When a Ga atom (with a share of the trapped electrons; neighbours O at 1.91, 1.91 and 1.92 Å; nearest metal Zn at 2.44 Å; 2.84 Å from the defect) at interstitial H (charge -1; as a hydroxyl; nearest metals Zn at 2.3 Å, Ga at 2.5 Å, In at 2.5 Å, Zn at 2.7 Å and Ga at 2.8 Å) in a-In–Ga–Zn–O with cation ratio In:Ga:Zn = 4:1:1 is calculated with r²SCAN (remark: such values missed their lab check; a learned potential made the glass; it may ionize in a larger cell; metals trap two of the electrons, and in HSE06 such forms are almost never as stable as charge +1; the sign means little, as η is near 1), the nuclear quadrupole coupling constant C_Q of ⁷¹Ga is 21.2 MHz and the electric field gradient asymmetry parameter is 0.96. When SrIrGe3 (space group I4mm) (r2SCAN structure) is calculated with PBEsol + Boltzmann transport with a constant mean free path (remark: the same calculation in r2SCAN missed its lab check; the mean Hall coefficient's sign depends on the scattering that is assumed), the ordinary Hall coefficient for B ∥ a and ω_cτ ≪ 1 at 295 K (R_H < 0 for electrons) is -0.901 ×10⁻¹⁰ m³/C, the low-field ordinary Hall coeff. (295 K, B ∥ c, n-type negative) is 1.51 ×10⁻¹⁰ m³/C and the ordinary Hall coefficient R_0 in the weak-field limit at 295 K, averaged over directions (negative for electron-like carriers) is -0.099 ×10⁻¹⁰ m³/C. We ran r²SCAN on the 13 O atoms (those within 4 Å of the defect) at an O vacancy holding one H (charge +1; as H on metal; the missing O was bonded to 1 In and 2 Zn; nearest metals Zn at 1.5 Å, Zn at 1.6 Å, In at 2.5 Å, Ga at 2.9 Å and Zn at 3.4 Å) in reduced-density amorphous InGaZnO4 (ρ = 5.53 g cm⁻³) (remark: not checked against measurements; a learned potential made the glass; without the cell's charged background, about 0.2 eV higher per unit of positive charge) and found that its mean initial-state ΔE_B(O 1s) relative to the same atoms with no defect is -0.06 eV. When the reaction OH* + EtSH → SEt* + H2O (surface group's replacement) on a-SiO2 surface, OH coverage 4.1 nm⁻² (1.45 nm² cell) is calculated with r2SCAN+rVV10 (remark: one patch of a glass that a learned potential made), the new Si-S bond length in the product is 2.10 Å and the new H-O bond length in the product is 0.98 Å. When fluorine substituting for oxygen complexed with fluorine substituting for oxygen (F_O–F_O) in ordered Hf0.5Zr0.5O2 (space group Pc) (polar orthorhombic phase, Hf and Zr in alternate (001) planes, charge -2, on the O site with 2 Zr at 2.04 to 2.16 Å and 1 Hf at 2.13 Å and the O site with 2 Zr at 2.03 to 2.16 Å and 1 Hf at 2.13 Å, atom: Zr with 6 O at 2.20 to 2.88 Å and 2 F at 2.20 to 2.31 Å, 2.2 Å from the defect) is calculated with r²SCAN, the Zr Bader charge q (ground state) is 1.66 e and the change in Zr Bader charge relative to the perfect crystal is -1.01 e. We ran rev-vdW-DF2 on gaseous C14H36GeN8 (SMILES CN(C)C(=[N][Ge]([N]=C(N(C)C)N(C)C)([N](C)C)[N](C)C)N(C)C) (from the crystal with space group P21/c, 4 formula units per primitive cell) and found that its dipole moment is 5.16 D and its average Ge-N bond distance is 1.847 Å. When CH3C(O)2CHC(CH3)O* → acac* + O* on the Ru(10-15) surface (acac: acetylacetonate) is calculated with harmonic transition-state theory on RPBE//rev-vdW-DF2, the log₁₀ of the forward rate constant k_f (s⁻¹) at 200 °C is 12.0, the log₁₀ of the forward rate constant k_f (s⁻¹) at 300 °C is 12.3, the log₁₀ of the forward rate constant k_f (s⁻¹) at 400 °C is 12.5 and the log10(k_rev/s⁻¹) at 300 °C, per site at unit coverages is -3.2. We ran r²SCAN on hydrogen at an interstitial site complexed with oxygen at an interstitial site (H_i–O_i) in beta-silicon nitride (net spin 1 μB at charge 0 and 0 μB at charge -1, in a metastable form at charge -1) (remark: one charge is never the lowest (negative U); this method missed its lab check) and found that its ε(0/1-) − E_v is 0.81 eV and its E_c − ε(0/1-) is 4.18 eV. We ran ωB97M-V//r2SCAN+rVV10 on the reaction O-H* + Ru(tmm)(CO)3 → O-Ru(CO)3(tmm·H)* (Ru(tmm)(CO)3 = tricarbonyl(trimethylenemethane)ruthenium) at a full inhibitor layer of (dimethylamino)trimethylsilane (bound by SiMe3(NMe2) + H* → SiC3H9* + C2H7N; 2.5 per nm²) on a-Si2N2O with NH2, OH and NH surface densities of 1.7, 3.4 and 3.4 nm⁻² (1.18 nm² cell) (remark: not checked against measurements; from a constrained structure, not a true saddle; its edge-sharing tetrahedra may be unusually reactive; one patch of a glass that a learned potential made; the slab has a lower form) and found that its ΔE_TS (vs. separated reactants) is 3.26 eV, its activation energy E_a referenced to the adsorbed state is 3.82 eV and its change in transition-state energy on inhibition, inhibited minus uninhibited, most favourable site on each surface is 2.78 eV. When the gas-phase ion-pair formation e⁻ + C2H4 → CH2⁺ + CH2⁻ + e⁻ (parent molecule: ethylene) is calculated with CCSD(T)//ωB97X-D3(BJ) (remark: not checked against measurements), the 0 K thermochemical threshold energy is 17.11 eV. We ran r²SCAN on H at the Cu(111)/TaN(0001) coincidence interface with Ta-terminated WC-type TaN (one solute atom per 0.66 nm², matched at 4:3 surface cells, rotated by 30°, TaN strained by -0.6% and -0.6%) (remark: not checked against measurements; an idealized interface, with no sites tried inside the TaN) and found that its segregation energy at the most stable site, relative to an interstitial site in bulk Cu (negative = favorable segregation) is -0.62 eV. When Ta(N(CH3)2)2(NH3) adsorbed on N-terminated ε-TaN(10-11) is calculated with r2SCAN+rVV10//rev-vdW-DF2 (remark: the same calculation in rev-vdW-DF2 missed its lab check), the ΔE_form (ref. Ta(s), CH4(g), NH3(g), H2(g)) is 0.08 eV. We ran B3LYP-D4/C-PCM with no outer waters on [Ba(NH3)(H2O)8]²⁺(aq) (capped square antiprismatic, singlet) and found that its length of the O–H bond to the most positive H atom is 0.970 Å, its vibrational zero-point energy is 579.3 kJ/mol and its coordination number of Ba is 9. We ran r2SCAN-D4/SMD//B3LYP-D4 on the aqueous oxidation of the Si-H bond of Si(NH2)3-H (a cluster model of hydrogen-rich nitride or polysilazane) by H2O2 (3 further explicit waters, etchant at 1 mol/L, multistep oxidation) (remark: this method missed its lab check; the vibrations don't confirm a saddle) and found that its Gibbs energy of activation Δ‡G for TS1 measured from the isolated reactants (formation of the Si-O bond, 25 °C) is 44.3 kJ/mol. We ran r²SCAN on an N vacancy in a stack of orthorhombic Hf0.5Zr0.5O2 between TiN(111) electrodes (1.2 Å inside the electrode from interface 1, at a site bonded to 6 Ti, 6.3×10¹³ per cm²) (remark: one site in one model; the oxide holds a little charge at the Fermi level; only its sign was checked against measurements) and found that its electron barrier shift (positive for an increase in effective work function) is 0.00 eV. We ran r²SCAN on the N-terminated rock-salt TaN(111) / hcp Ru(0001) junction (listed from the bottom up, matched at 3:4 surface cells, strained by up to 0.2%, each crystal's close-packed rows turned from the last one's by 30°) (remark: an idealized interface) and found that its areal net Bader charge density of the lower TaN slab is -2.7 e/nm² and its σ_Bader(Ru, top) is 2.7 e/nm². When oxygen substituting for silicon (O_Si) in FeSi-type ruthenium monosilicide (with the pure elements as reservoirs) is calculated with r2SCAN with HSE06 band edges (remark: an unsure finite-size correction; not checked against measurements), the formation energy for E_F in the middle of the band gap is 1.47 eV and the thermodynamically stable charge state at E_F = E_VBM + E_g/2 is 0.00 e. We ran HSE on interstitial Ni in YAl3N4 (space group Cm) (an ordered alloy) and found that its shortest Ni–N bond length, q = +2 is 2.02 Å, its shortest Ni–N bond length, q = +1 is 1.98 Å and its shortest Ni–N bond length, q = 0 is 1.86 Å. We ran rev-vdW-DF2 on HCN adsorbed on the Mo/N-terminated (001) surface of β-Mo2N and found that its d_min(C–Mo), adsorbate C to surface Mo is 2.11 Å, its d_min(N–Mo), adsorbate N to surface Mo is 2.05 Å, its r(C–H) within the adsorbate is 1.13 Å and its r(C–N) within the adsorbate is 1.36 Å. We ran TASK on r2SCAN geometries on zinc-blende SiC (3C, F-43m) with 3.12% P substitution on the C sublattice (1.5×10²¹ dopants/cm³) (periodic array of neutral dopants, at the undoped r2SCAN lattice, no spin-orbit coupling) (remark: not checked against measurements) and found that its no. of mobile electrons per dopant atom is 1. When one impact of a neutral 25 eV H atom on bare W(110) (incident along the normal, aimed at a point 0.1 Å from the highest W atom, on a line that passes 0.10 Å from W at the top and 1.48 Å from W 2.1 Å below the top, slab at 0 K, at the moment of the greatest force on the projectile) is calculated with r2SCAN molecular dynamics (remark: one trajectory, not a mean; leaves out the loss to the electrons, which may be larger), the projectile force F_proj is 123.5 eV/Å, the distance between the projectile and the nearest W atom is 0.81 Å, the signed depth of the projectile from the uppermost host atom (positive downward) is -0.80 Å and the projectile kinetic energy E_k is 0.47 eV. When an H atom (neighbours Ga at 1.69 Å (which has 4 O), In at 2.05 Å (5 O); nearest O at 2.56 and 2.75 Å) at an O vacancy holding one H (charge +1; as H on metal; the missing O was bonded to 3 In and 1 Ga; nearest metals Ga at 1.8 Å, In at 2.3 Å, In at 2.4 Å, Ga at 3.2 Å and In at 3.3 Å) in a-InGaO (In:Ga = 1:1) is calculated with r²SCAN (remark: such values missed their lab check, which had only other elements; a learned potential made the glass), the electric quadrupole coupling constant C_Q of the ²H nucleus is 0.057 MHz and the electric field gradient asymmetry parameter is 0.23. When an isolated slab of 4 cation layers cleaved from bulk rutile SnO2 (P42/mnm) along the (110) plane (2×1 cell, with 2 × (O replaced by NH) on each face per 43 Å² cell) is calculated with r2SCAN+rVV10 (remark: not checked against measurements), the relative change in interlayer spacing from the bulk value for cation layers 1 and 2 (layer 1 at the surface, mean of the two faces) is 0.6 % and the relative change in interlayer spacing from the bulk value for cation layers 2 and 3 (layer 1 at the surface, mean of the two faces) is 0.0 %. When CO/MoSi2(10-11) (hexagonal phase, Si termination) is calculated with detailed balance with unit sticking on rev-vdW-DF2 (remark: this method missed its lab check on binding energies), the lg(k_des/s⁻¹) at T = 200 °C is 1.8, the lg(k_des/s⁻¹) at T = 300 °C is 4.2 and the lg(k_des/s⁻¹) at T = 400 °C is 5.9. We ran rev-vdW-DF2 on the reaction Ir(EtCp)(CO)2* → Ir(cyclo[C(CHCH3)CHCHCHCH])(CO)2* + H* on Ir(111) (remark: this method puts whole depositions too far uphill) and found that its reaction energy relative to isolated adsorbed species, without coadsorbate interactions is -0.65 eV. We ran harmonic transition-state theory on rev-vdW-DF2 on the reaction SiIN(CH3)2* → SiN(CH3)2* + I* on Si-terminated Mo3Si(110) (remark: this method missed its lab check on barriers) and found that its log₁₀ of the forward rate constant k_f (s⁻¹) at 200 °C is 12.1, its log₁₀ of the forward rate constant k_f (s⁻¹) at 300 °C is 12.5, its log₁₀ of the forward rate constant k_f (s⁻¹) at 400 °C is 12.9 and its log10(k_rev/s⁻¹) at 300 °C, per site at unit coverages is 11.4. When the gas-phase reaction AsH → As + H is calculated with a collision-limit estimate on PBE0-D3(BJ) (remark: not checked against measurements), the log10 of the upper-bound first-order rate constant (s⁻¹) in the high-pressure limit at 200 °C is -14.9, the log10 of the upper-bound first-order rate constant (s⁻¹) in the high-pressure limit at 300 °C is -9.7 and the log10 of the upper-bound first-order rate constant (s⁻¹) in the high-pressure limit at 400 °C is -6.0. When the (110) face of nickel monoaluminide (space group Pm-3m) (16.2 Å slab, relaxed in the 1×1 cell, cut between atomic planes 2.02 Å apart, with Ni and Al outermost on both sides) is calculated with r²SCAN, the WF is 4.8 eV. Measurements on it find a work function of 4.8 eV (single crystal, (110) face). We ran optB86b-vdW on monolayer H-MoTe2 on a polar monolayer of α-In2Se3 (2×2 on √3×√3 cells, rotated by 30°, the polar layer strained to fit, the polar layer's dipole towards H-MoTe2, which lies on its fourfold side) (remark: not checked against measurements) and found that its energy of the valence band top measured from the vacuum level above is -5.042 eV and its CBM vs. vacuum (top surface) is -4.282 eV. When aqueous [GeF5(OH)]²⁻ (octahedral, singlet) is calculated with ωB97M-V/SMD//B3LYP-D4 with no outer waters, the IAO partial charge of Ge is 1.84 e, the average IAO charge per F ligand is -0.66 e, the sum of IAO atomic charges over the OH ligand is -0.56 e and the IAO partial charge of the most positively charged hydrogen atom is 0.386 e. We ran r²SCAN on a Zn atom (bonded to 4 O; 3.60 Å from the defect) at an O vacancy holding one H (charge -1; as H on metal; the missing O was bonded to 2 Ga and 1 Zn; nearest metals Ga at 1.7 Å, Zn at 1.8 Å, Ga at 2.5 Å, Zn at 3.1 Å and Zn at 3.3 Å) in a-GaZnO (Ga:Zn = 1:5) (remark: such values missed their lab check; a learned potential made the glass; metals trap two of the electrons, and in HSE06 such forms are almost never as stable as charge +1) and found that its zinc-67 quadrupolar coupling C_Q is -20.4 MHz and its electric field gradient asymmetry parameter is 0.34. When an ordered monolayer of the aminosilane C15H35NSi (O-H* + R-SiMe2(NMe2) → O-SiMe2R* + HNMe2, R = undecyl) on hydroxylated α-Al2O3(0001) slab with 15.3 bridging OH per nm² of surface is calculated with rev-vdW-DF2 (remark: not checked against measurements; a small difference, which magnifies errors), the reaction energy per additional molecule as coverage goes from 2.04 to 2.56 nm⁻² (negative if favourable) is -1.3 eV and the reaction energy per additional molecule as coverage goes from 2.56 to 3.41 nm⁻² (negative if favourable) is 2.4 eV.